DFT results

- full-Heusler Fe2MnSi: HSEsol (remark: in its own antiferromagnetic order) net magnetization 0.00 μ_B/atom [expt.: saturation moment per atom 0.525 μB (magnetization)]
- Mn3Sn (#194): r2SCAN+D3 (remark: in its own antiferromagnetic order) net magnetization 0.00 μ_B/atom
- orthorhombic Ruddlesden–Popper La4310 (#64): r2SCAN+rVV10 net magnetization 0.24 μ_B/atom
- higher manganese silicide Mn15Si26: vdW-DF2 net magnetization 0.02 μ_B/atom
- K3Cr2P3S12 (#14): revPBE+D3 (remark: it relaxed far from the starting structure; in its own antiferromagnetic order) net magnetization 0.00 μ_B/atom
- cubic perovskite KMnF3 (Pm-3m): vdW-DF2 (remark: in its own antiferromagnetic order) net magnetization 0.00 μ_B/atom
- columbite-type nickel niobate: BEEF-vdW (remark: in its own antiferromagnetic order) net magnetization 0.00 μ_B/atom
- Rh2VSn (#139): SCAN (remark: in its own antiferromagnetic order) net magnetization 0.00 μ_B/atom
- CrAs (Pnma): LDA (remark: in its own antiferromagnetic order) net magnetization 0.00 μ_B/atom [expt.: CrAs (zincblende, F-43m): saturation moment per atom 1.5 μB (film, 300 K, epitaxial on GaAs(001), field in plane, SQUID magnetometry)]
- hexagonal copper(II) sulfide: vdW-DF-cx net magnetization 0.00 μ_B/atom
- pyrochlore Cd2Re2O7: r2SCAN+rVV10 (remark: in its own antiferromagnetic order) net magnetization 0.00 μ_B/atom
- B2 CoAl (Pm-3m): revTPSS net magnetization 0.00 μ_B/atom
- sodium ferrite (NaFeO2) (#33): PBE+D3 (remark: in its own antiferromagnetic order) net magnetization 0.00 μ_B/atom [expt.: NaFeO2 (R-3m): saturation moment per atom 1.25 μB (in a saturating field, pulsed-field magnetization to 25 T)]
- EuF3 (Pnma): LAK (remark: in its own antiferromagnetic order) net magnetization 0.00 μ_B/atom
- CrP4 (C2/c): B3LYP (remark: in its own antiferromagnetic order) net magnetization 0.00 μ_B/atom
- Ru2VSi (#225): vdW-DF-cx (remark: in its own antiferromagnetic order) net magnetization 0.00 μ_B/atom
- CrBr3 (R-3): MS2 net magnetization 0.75 μ_B/atom [expt.: saturation moment per atom 0.75 μB]
- C15 TaV2 (#227): AM05 net magnetization 0.00 μ_B/atom
- tolbachite (copper(II) chloride): rev-vdW-DF2 (remark: in its own antiferromagnetic order) net magnetization 0.00 μ_B/atom
- Heusler Co2MnGe: r2SCAN+D3 net magnetization 1.25 μ_B/atom [expt.: saturation moment per atom 1.28 μB]
- cubic niobium-tin: r2SCAN+D4 net magnetization 0.13 μ_B/atom
- Th3Si2 (#127): LAK (remark: in its own antiferromagnetic order) net magnetization 0.00 μ_B/atom
- cubic Laves phase HfCo2: optB88-vdW net magnetization 0.21 μ_B/atom
- C15 HfZn2 (Fd-3m): PBEsol net magnetization 0.20 μ_B/atom